DFT results

compound  symmetry  system  functional  theoretical smallest direct gap [eV]  observed
trigonal MgGe2ZrO5  No. 156  biaxially strained by +1.5% in the (0001) plane  HSE06@PBE  2.634  -
rhombohedral CdSiO3  No. 167  lattice fixed to that of MgSiO3  rSCAN  3.743  unstrained CdSiO3 (P21/c): band gap = 5.1 eV (powder, 10 K, synchrotron UV-VUV luminescence excitation edge)
Li4Ti2SiGeO10  P-4m2  -  GGA-PBE  3.609  -
LaSb5O12  R-3m  +1.2% biaxial strain in the (0001) plane  GGA-PBEsol  3.200  -